Computed values

With DFT (PBE), we obtain for titanium-site zirconium (6-fold site) in Ti₃C₂Ge MAX phase (1 out of 24) a DOS near E_F (about ±0.4 eV) of 0.299 states/eV per atom.
Calculations on the (001) surface of monoclinic ZrO2 (space group P21/c) (10.6 Å film) with DFT (PBEsol) yield an ionization potential (IP) of 7.2 eV.
Calculations on edgarbaileyite (Hg₆Si₂O₇) with PBE+D3(BJ) yield a cell volume per atom of 17 Å³ per atom. Measurements on it find a volume of 16.74 Å³/atom (diffraction).
With DFT (PBE), we obtain for a two-dimensional structure of Al₃In₂ScS₃Te₆ a DOS near E_F (about ±0.4 eV) of 0.279 states/eV per atom.
Calculations on BaPCl (space group Cc, #9) with DFT (PBEsol) yield an orientationally averaged effective hole mass (harmonic average) of 1.101 m₀, a Hill-averaged shear modulus G_H of 11.80 GPa, a Young's modulus E in the Hill approximation of 31.77 GPa, a ν_VRH of 0.346 and a longitudinal sound velocity v_l (polycrystalline) of 3.617 km/s.
Calculations on Al₄PtIr₂ (space group C2/m, #12) with MACE-MPA-0 (machine-learned potential) yield a cell volume per atom of 18 Å³ per atom.
With DFT (PBE), we obtain for gallium-site silicon in B2 GaNi (1 out of 16) a ΔE_sub of 0.0 eV.
With r2SCAN meta-GGA, we obtain for the (110) surface plane of GaTa₂Sc₂As (space group F222, #22) (11.4 Å thick film) a WF of 3.6 eV.
With r2SCAN meta-GGA, we obtain for the (110) surface plane of tetragonal strontium dicarbide (space group I4/mmm, #139) (5.8 Å thick film) an average nearest-neighbor distance of 1.764 Å, a slab thickness between the outermost nuclei of 2.928 Å and a minimum interatomic distance of 1.257 Å.
With DFT (PBE), we obtain for rutile-type tungsten dioxide a DOS near E_F (about ±0.2 eV) of 0.265 states/eV per atom.
With DFT (PBEsol), we obtain for MoWGe₂Si₂ (space group Amm2, #38) (remark: doubtful: it includes the strain energy of another functional's geometry) a formation energy from the elements of -0.3 eV/atom.
Calculations on a neutral manganese antisite on the rhodium site in RhMnLiO₄ (space group Imma, #74) (vs. pure elements, 28 atoms/cell) with DFT (PBEsol) yield an E_f of -2.3 eV.
Calculations on the (100) surface plane of zirconium orthosilicate (ZrSiO₄) (space group I4̄m2, #119) (5.6 Å thick film) with DFT (PBE) yield an average nearest-neighbor distance of 1.777 Å, a slab thickness between the outermost nuclei of 4.732 Å and a minimum interatomic distance of 1.633 Å.
With DFT-LDA, we obtain for a neutral missing titanium atom in TiZrBa₂O₆ (space group Fm3̄m, #225) (vs. pure elements, 40 atoms/cell) an E_f of 16.5 eV.
Calculations on carbon-site phosphorus in Hf₃CN₂ (space group P3̄m1, #164) (1 out of 4) with MACE-MPA-0 (machine-learned potential) yield a ΔE_sub of 1.3 eV.
With DFT (PBE), we obtain for W2GeSi3 (space group Amm2) a lattice parameter a of 4.606 Å, a lattice parameter b of 4.610 Å and a c-axis lattice parameter of 7.970 Å.
Calculations on a two-dimensional structure of BiSbSeTe₂ (space group C2/m, #12) (1-layer slab) with DFT-LDA yield a theoretical band gap of 0.7 eV.
Calculations on the (11-20) surface of CuPt-ordered GaInAs2 (space group R3m) (6.2 Å film) with HSE06 hybrid DFT yield a theoretical band gap of 0.9 eV. As measured, bulk Ga0.5In0.5As (alloy, F-43m) has a band gap of 0.81 eV.
With TPSS, we obtain for titanium-site manganese in TiHfC₂ (space group P4/mmm, #123) (dopant: Mn, 25%) (remark: doubtful: the average over energy may be far from the value at the Fermi level itself, and can even change the other way) a DOS near E_F (about ±0.4 eV) of 0.167 states/eV per atom.
With vdW-DF-C09, we obtain for a neutral C interstitial in A15 Mo3Al (space group Pm-3n) (32-atom cell) a DOS near E_F (about ±0.4 eV) of 0.462 states/eV per atom.
With DFT (PBEsol), we obtain for a neutral missing cadmium atom in ZnCdSe₂ (space group P4̄m2, #115) (cell size N_atoms = 32) a mean outward NN displacement Δr around the defect of -0.228 Å and a maximum host-atom displacement of 0.252 Å.
With r2SCAN meta-GGA, we obtain for the (101̄0) surface plane of Re₂Hf (space group P6₃/mmc, #194) (9.0 Å thick film) a DOS near E_F (about ±0.2 eV) of 0.851 states/eV per atom.
Calculations on a sheet of Sc2Te3 (space group R-3m) (3 layers) with LAK yield an ionization potential (IP) of 5.4 eV.
With r2SCAN+D3(BJ), we obtain for Mo₄S₇Se (space group P3m1, #156) a formation energy from the elements of -1.0 eV/atom.